Simulation summary

B3PW91 gives ordered RuSn0.25Si0.75 (R3) (constrained to the Ru4GeSi3 lattice) (remark: doubtful: the step to a band edge, which was taken from another method's bands, may not hold here) a calculated bandgap energy of 0.9 eV.
r²SCAN+rVV10 predicts that CdI2-type FeBr2 has a calculated bandgap energy of 0.0 eV.
GW (G0W0@PBE) predicts that ordered Ba0.5Sr0.5TiO3 (Pm) (pressurized to 6 GPa) has a calculated bandgap energy of 3.5 eV. Measurements on Ba0.5Sr0.5TiO3 (alloy, Pm-3m) find an optical gap of 3.05 eV (film, spin-coated at 5500 rpm on Si(100), annealed 850 C, reflectance Tauc plot).
HSE06@PBE gives vacancy-ordered double perovskite Cs2TeCl6 (Fm-3m) (-2% biaxial strain in the (001) plane) a calculated bandgap energy of 3.4 eV. Experimentally, unstrained Cs2TeCl6 (Fm-3m) has an optical gap of 3.15 eV (powder, 300 K, UV-vis absorption).
GW (G0W0@PBE) predicts that NaNbO3 (R3m) has a calculated bandgap energy of 3.7 eV. In the lab, NaNbO3 (Pbcm) shows an optical gap of 3.5 eV (at an unstated temperature, by electron energy-loss spectroscopy, on a polycrystal).
LDA predicts that ZrSnS2Se2 (Pm) (ε_biax = +1.2% in the (100) plane) has a calculated bandgap energy of 0.0 eV.
GGA-PBEsol predicts that BaNiS2 (P4/nmm) (-1% [110] uniaxial strain) has a calculated bandgap energy of 0.0 eV.
AM05 gives ordered Ge0.125Si0.875 (Pmm2) (+1.5% shear deformation between [100] and [010]) a calculated bandgap energy of 0.4 eV.
RPBE+D3 predicts that Na2Zn2CSe (P4mm) (-2.4% [001] uniaxial strain) has a calculated bandgap energy of 0.7 eV.
LDA gives ordered Sn0.25Si0.25Ge0.5 (Pm) (remark: doubtful: so small a gap may close between the k-points) a calculated bandgap energy of 0.0 eV.
GGA-PBEsol predicts that InLaNb2O7 (I-4m2) has a calculated bandgap energy of 0.2 eV.
HSE06@PBE gives ordered Sn0.25Ge0.25Si0.5O2 (Cmm2) a calculated bandgap energy of 4.4 eV.
GGA-PBEsol gives NaSr2OsS6 (Fm-3m) (pressurized to 1.5 GPa) a calculated bandgap energy of 0.0 eV.
GW (G0W0@PBE) gives wurtzite CdS a calculated bandgap energy of 1.9 eV. In experiments on CdS (P63mc), the band gap is 2.4 eV (295 K).
GGA-PBE gives CaFeCO2 (P4/mmm) (constrained to the SrFeCO2 lattice) a calculated bandgap energy of 0.0 eV.
HSE06@PBE gives K2Na2OI2 (I4/mmm) a calculated bandgap energy of 3.0 eV.